We ran DFT (PBE) on LaScS3 (space group Pnma) (-2.25% biaxial strain in the (010) plane, other dimensions held) and found that its calculated energy band gap is 1.70 eV.

When ZrCu₂Au (space group Fm3̄m, no. 225) is calculated with DFT (PBE) (remark: without LO-TO splitting), the highest-frequency Γ mode without LO–TO splitting is 209 cm⁻¹.

We ran MACE-MPA-0 (machine-learned potential) on TaRu₂Ag (space group Fm3̄m, no. 225) (at 20 GPa) and found that its volume per atom is 14.6 Å³ per atom.

We ran DFT (PBEsol) on ScLuO₃ (space group P3m1, no. 156) (with the lattice vectors of AlLuO₃) and found that its mean NN distance is 2.077 Å and its mean distance d_avg of the 4 nearest atoms from the Sc site is 2.072 Å.

We ran DFT (PBE) on sodium sulphide (space group Pnma, no. 62) and found that its relative energy vs. the P63/mmc polymorph is -64.57 meV per atom.

When a sheet of Sb2Se2Te is calculated with DFT (LDA), the lowest zone-center optical phonon frequency (negative if imaginary) is 51.04 cm⁻¹.

When ScTaPtZn (space group P4mm, no. 99) is calculated with DFT (PBE), the formation energy is -0.45 eV atom⁻¹.

When delta-titanium dihydride (space group Fm3̄m, no. 225) (-2.4% [111] uniaxial strain) is calculated with PET-MAD-S 1.6 (machine-learned potential), the volume per atom is 7.2 Å³ per atom. Experimentally, unstrained TiH2 (Fm-3m) has a volume of 7.42 Å³/atom (diffraction).

When Mn₆IrPt (space group P6̄m2, no. 187) (+1.5% isotropic strain within the (0001) plane) is calculated with DFT (LDA), the electronic density of states at the Fermi level N(EF) is 0.747 states/eV per atom.

When rutile titania (space group P4₂/mnm, no. 136) (+3% isotropic strain within the (100) plane) is calculated with WC, the calculated Eg (direct) is 1.839 eV. Experiment gives unstrained TiO2 (rutile, P42/mnm) a smallest direct gap of 3.2 eV.

When a two-dimensional crystal of MoReS₄ (biaxial strain ε∥ = +2.4%) is calculated with MACE-MPA-0 (machine-learned potential), the strain-induced change in total energy is 21.02 meV per atom and the avg. in-plane σ2D (tension > 0) is 4.407 N/m.

When PbGeSSe (space group Pmn2₁, no. 31) is calculated with DFT (PBEsol), the largest Pb–ligand distance in the first coordination shell is 3.150 Å.